Calculated properties

| formula | symmetry | case | theory | remark | result | measured |
|---|---|---|---|---|---|---|
| ScTiN2 | P4/mmm | 1 + 1 superlattice | r²SCAN | - | density of states N(E) averaged over approximately E<sub>F</sub> ± 0.4 eV 0.281 states/eV per atom | - |
| AlB2-type ZrB<sub>2</sub> | - | - | SCAN | - | density of states N(E) averaged over approximately E<sub>F</sub> ± 0.4 eV 0.090 states/eV per atom | - |
| W | - | - | r²SCAN | - | density of states N(E) averaged over approximately E<sub>F</sub> ± 0.4 eV 0.418 states/eV per atom; directionally averaged bare plasma frequency 7.495 eV; (ρλ)_avg over directions 8.933 10⁻¹⁶ Ω m² | plasma energy 6.41 eV (Drude fit by eye to infrared optical constants); W (Im-3m): product of resistivity and mean free path 10.1 10⁻¹⁶ Ω m² (film, by Fuchs' model, Fuchs-Sondheimer fit of resistivity against thickness) |
| HfTiN2 | P4/mmm | 1 + 1 superlattice | r²SCAN | - | density of states N(E) averaged over approximately E<sub>F</sub> ± 0.4 eV 0.410 states/eV per atom; directionally averaged bare plasma frequency 7.904 eV; basal-plane Drude plasma energy ħω_p 7.916 eV; ħω_p,c 7.880 eV; (ρλ)_avg over directions 6.336 10⁻¹⁶ Ω m²; bulk resistivity × MFP, basal plane 6.362 10⁻¹⁶ Ω m² | - |
| alpha-Ta<sub>2</sub>C | P-3m1 | - | LDA | - | density of states N(E) averaged over approximately E<sub>F</sub> ± 0.4 eV 0.301 states/eV per atom | - |
| rock-salt HfN | - | - | GGA-PBE | - | density of states N(E) averaged over approximately E<sub>F</sub> ± 0.4 eV 0.303 states/eV per atom; directionally averaged bare plasma frequency 9.147 eV; (ρλ)_avg over directions 6.612 10⁻¹⁶ Ω m² | HfN (Fm-3m): plasma energy 7.3 eV (film, 295 K, Drude-Lorentz fit to published optical spectra) |
| CsCl-type MgRh | Pm-3m | - | r²SCAN | - | density of states N(E) averaged over approximately E<sub>F</sub> ± 0.4 eV 0.664 states/eV per atom | - |
| intermetallic PtAuCu<sub>6</sub> | Fm-3m | - | GGA-PBEsol | - | density of states N(E) averaged over approximately E<sub>F</sub> ± 0.4 eV 0.268 states/eV per atom; Voigt–Reuss–Hill shear modulus 70.23 GPa; E<sub>VRH</sub> 187.0 GPa; highest Γ-point phonon frequency of the simulation cell 248.7 cm-1; E<sub>mix</sub> (ref. AuCu<sub>3</sub> and PtCu<sub>3</sub>, both Pm-3m) -13.68 meV atom⁻¹; VRH Poisson's ratio 0.332 | - |
| Hf<sub>2</sub>CN | P4/mmm | - | GGA-PBEsol | - | density of states N(E) averaged over approximately E<sub>F</sub> ± 0.4 eV 0.213 states/eV per atom; Voigt–Reuss–Hill shear modulus 207.6 GPa; E<sub>VRH</sub> 497.1 GPa; highest Γ-point phonon frequency of the simulation cell 585.7 cm-1; E<sub>mix</sub> (ref. HfC and HfN, both Fm-3m) -64.49 meV atom⁻¹; VRH Poisson's ratio 0.197 | - |
| Zr3ScN4 | Pm-3m | - | GGA-PBE | doubtful | density of states N(E) averaged over approximately E<sub>F</sub> ± 0.4 eV 0.287 states/eV per atom | - |
| magnesium lead selenide MgPb<sub>3</sub>Se<sub>4</sub> | Pm-3m | - | GGA-PBEsol | - | density of states N(E) averaged over approximately E<sub>F</sub> ± 0.4 eV 0.042 states/eV per atom; Voigt–Reuss–Hill shear modulus 31.11 GPa; E<sub>VRH</sub> 78.62 GPa; highest Γ-point phonon frequency of the simulation cell 110.9 cm-1; VRH Poisson's ratio 0.263; polycrystalline longitudinal elastic wave velocity v<sub>l</sub> 3.609 km s⁻¹ | - |
| Ga<sub>4</sub>P<sub>3</sub>N | P-43m | - | GGA-PBEsol | - | density of states N(E) averaged over approximately E<sub>F</sub> ± 0.4 eV 0.043 states/eV per atom; Voigt–Reuss–Hill shear modulus 57.86 GPa; E<sub>VRH</sub> 145.4 GPa; highest Γ-point phonon frequency of the simulation cell 465.1 cm-1; E<sub>mix</sub> (ref. GaP and GaN, both F-43m) 153.5 meV atom⁻¹; VRH Poisson's ratio 0.256 | - |
| Ti3InN4 | Pm-3m | - | LDA | - | density of states N(E) averaged over approximately E<sub>F</sub> ± 0.4 eV 0.440 states/eV per atom; Voigt–Reuss–Hill shear modulus 160.3 GPa; E<sub>VRH</sub> 403.4 GPa; E<sub>mix</sub> (ref. TiN and InN, both Fm-3m) 261.2 meV atom⁻¹; VRH Poisson's ratio 0.259; polycrystalline longitudinal elastic wave velocity v<sub>l</sub> 8.662 km s⁻¹ | - |
| intermetallic LiScAl<sub>6</sub> | Fm-3m | - | MS2 | - | density of states N(E) averaged over approximately E<sub>F</sub> ± 0.4 eV 0.323 states/eV per atom | - |
| Al | - | - | LDA | doubtful | density of states N(E) averaged over approximately E<sub>F</sub> ± 0.4 eV 0.408 states/eV per atom | - |
| Au | - | - | r²SCAN | - | density of states N(E) averaged over approximately E<sub>F</sub> ± 0.4 eV 0.288 states/eV per atom | - |
| intermetallic AgPb | P4/mmm | - | GGA-PBEsol | - | density of states N(E) averaged over approximately E<sub>F</sub> ± 0.4 eV 0.366 states/eV per atom; Voigt–Reuss–Hill shear modulus 7.50 GPa; E<sub>VRH</sub> 21.70 GPa; highest Γ-point phonon frequency of the simulation cell 102.2 cm-1; VRH Poisson's ratio 0.446; polycrystalline longitudinal elastic wave velocity v<sub>l</sub> 2.591 km s⁻¹ | - |
| intermetallic TaMo | P4/nmm | periodic 4/4 multilayer | WC | - | density of states N(E) averaged over approximately E<sub>F</sub> ± 0.4 eV 0.696 states/eV per atom | - |
| ZrTiN2 | P4/mmm | 1 + 1 superlattice | PBE+SOC | - | density of states N(E) averaged over approximately E<sub>F</sub> ± 0.4 eV 0.412 states/eV per atom | - |
| Nb6SnSb | Pm-3 | - | LDA | doubtful | density of states N(E) averaged over approximately E<sub>F</sub> ± 0.4 eV 0.819 states/eV per atom | - |
| SrLa3 | Pm-3m | - | LDA | - | density of states N(E) averaged over approximately E<sub>F</sub> ± 0.4 eV 1.523 states/eV per atom; Voigt–Reuss–Hill shear modulus 15.56 GPa; E<sub>VRH</sub> 38.83 GPa; highest Γ-point phonon frequency of the simulation cell 114.1 cm-1; mixing energy relative to Sr and La in the Fm-3m structure 124.2 meV atom⁻¹; VRH Poisson's ratio 0.248 | - |
| intermetallic Ag<sub>3</sub>Pt | Pm-3m | - | LAK | - | density of states N(E) averaged over approximately E<sub>F</sub> ± 0.4 eV 0.260 states/eV per atom; mixing energy relative to Pt and Ag in the Fm-3m structure -41.55 meV atom⁻¹ | - |
| intermetallic VW<sub>3</sub> | Fm-3m | - | GGA-PBEsol | - | density of states N(E) averaged over approximately E<sub>F</sub> ± 0.4 eV 0.451 states/eV per atom; Voigt–Reuss–Hill shear modulus 128.5 GPa; E<sub>VRH</sub> 336.9 GPa; highest Γ-point phonon frequency of the simulation cell 285.5 cm-1; mixing energy relative to V and W in the Im-3m structure -85.68 meV atom⁻¹; VRH Poisson's ratio 0.310 | - |
| Pt | - | - | LAK | - | density of states N(E) averaged over approximately E<sub>F</sub> ± 0.4 eV 1.520 states/eV per atom | - |